Computed values

CsAgCrTe2 (Cccm) was studied in r2SCAN+rVV10, where its energy of formation equals -0.61 eV/atom.
Within r2SCAN+U, KV2F6 (P4/mmm) is found to have an energy of formation of -3.14 eV/atom.
As measured, MnF3 (C2/c) has a formation enthalpy of -256 kcal/mol (298 K, mass spectrometry and calorimetry). manganese trifluoride (C2/c) was studied in r2SCAN+U, where its energy of formation equals -2.77 eV/atom.
rubidium tetrafluoroferrate(III) (P4/mmm) was studied in r²SCAN, where its energy of formation equals -2.81 eV/atom.
When MgSb2O6 (P42/mnm) is measured, the formation enthalpy is -1733 kJ/mol (at 298 K, from the Gibbs energy and entropy). Within GGA-PBE, magnesium antimonate (P4_2/mnm) is found to have an energy of formation of -1.70 eV/atom.
Within GGA-PBEsol, C1 Co3 Sc1 (Pm-3m) is found to have an energy of formation of -0.36 eV/atom.
manganese(II) hexafluorotitanate (R-3) was studied in r²SCAN, where its energy of formation equals -3.42 eV/atom.
Cl1 Hf1 I1 (Pnma) was studied in HSEsol, where its energy of formation equals -1.28 eV/atom.